Formula  Symmetry  Method  Volume per atom [Å3/atom]  experiment
barium hexahydroxostannate  P2_1/c  r2SCAN  10.3  volume 10.34 Å³/atom (293 K, diffraction)